First-principles data

BiCsI6Pb in P312 by PBEsol -> theoretical electronic band gap 2.56 eV
Ag2BaPd4Sr3 in C2 by r2SCAN -> mass per unit volume 6.910 g/cc, mean NN distance 2.922 Å, cell length a 7.493 Å, lattice constant b 9.133 Å, unit cell dimension c 7.499 Å, conventional unit cell angle β 102.7 °
Al4GeO8 in C2/m, +2% axial strain in the [100] direction by rigid-ion Morse (force field) -> V/N 9.7 Å³ per atom
AgGaO5S in C2/c by r2SCAN-L -> theoretical electronic band gap 2.18 eV
Cu6S2Se in I4/mmm by PET-OMat-S (machine-learned potential) (remark: without LO-TO splitting) -> highest-frequency Γ mode without LO–TO splitting 250 cm^-1
HfNb4 in R-3m by HSE06 -> V/N 18.7 Å³ per atom
Ge2PbSn in Pmc21 by MACE-MPA-0 (machine-learned potential) -> bulk modulus K 39 GPa
RuSe2 in C2/m, +3.6% shear strain between [001] and [010] by rVV10 (remark: doubtful: the gap is so narrow that the bands may be crossed or inverted) -> theoretical electronic band gap 0.04 eV; vs expt.: unstrained RuSe2 (Pa-3): band gap = 0.9 eV
tetragonal scheelite BiVO4 in I41/a by r2SCAN (remark: without LO-TO splitting) -> highest-frequency Γ mode without LO–TO splitting 825 cm^-1; vs expt.: BiVO4 (monoclinic fergusonite-type (scheelite-derived), C2/c): highest zone-centre phonon = 830 cm⁻¹ (single crystal, 300 K, Raman spectroscopy)
AlB2N2P in I-4m2, -1.5% uniaxial strain along [001] by PBEsol -> V/N 9.2 Å³ per atom
C4Cr2HfSi in P3m1 by vdW-DF3-opt1 -> V/N 11.5 Å³ per atom
Bi2CsLi5 in P3m1 by SG4 -> heat of formation -0.45 eV atom⁻¹